DFT results

- monoclinic MgCd3ZnTe5 (No. 8), -2% biaxial strain in the (001) plane: r2SCAN meta-GGA longest Mg–neighbour distance in the first coordination sphere 2.798 angstrom, ε⊥ (normal to the (001) plane) 2.221 %
- HT-clinoenstatite MgSiO3: PBE+D3(BJ) mean atomic volume 11 Å³/atom [experiment: MgSiO3 (Pbca): volume 10.42 Å³/atom (diffraction)]
- CaPbTi2O6 (P4mm), at 2.5 GPa: MACE-MPA-0 (machine-learned potential) mean atomic volume 12 Å³/atom
- Ti7NiSi8 (Pm): DFT (PBEsol) lattice parameter a 6.320 angstrom, unit-cell parameter b 3.629 angstrom, cell parameter along the c axis 9.936 angstrom, ρ 4.509 g/cm^3, nearest-neighbor distance averaged over all atoms 2.445 angstrom, angle β between the conventional lattice vectors a and c 92.20 °
- zinc-blende GaN (No. 216): DFT (PBE) (remark: without LO-TO splitting) highest phonon wavenumber at q = 0 (without LO–TO splitting) 513 cm^-1 [experiment: highest zone-centre phonon 552 cm⁻¹]
- orthorhombic HfTiN2 (No. 59): DFT (PBE) DOS within ~0.2 eV of EF 0.358 states/eV per atom
- trigonal Al4TeSeS2 (No. 156), at 1.5 GPa: r2SCAN+D3(BJ) hole effective mass (harmonic mean over directions) 0.309 m_0
- monoclinic FeCo2Ni (No. 10): WC magnetization M 1.6 μB per atom
- RbKCd2F6 (Fm-3m): HSE06@PBE calculated energy gap 5.0 eV
- tetragonal GeSb2Te4 (No. 119): DFT (PBE) enthalpy of formation 0.0 eV per atom [experiment: GeSb2Te4 (layered tetradymite-like, R-3m): formation enthalpy -79.14 kJ/mol (298 K, silver-saturated, extrapolated from 455-505 K, EMF of galvanic cells)]
- monoclinic InAl3N4 (No. 6): rSCAN (remark: doubtful: it includes the strain energy of another functional's geometry) enthalpy of formation -1.2 eV per atom
- rhombohedral PbTi2HfO6 (No. 155): PW91 DOS within ~0.2 eV of EF 0.427 states/eV per atom, degree of spin polarisation around EF 57.69 %, largest local magnetic moment (spin contribution) 0.699 μ_B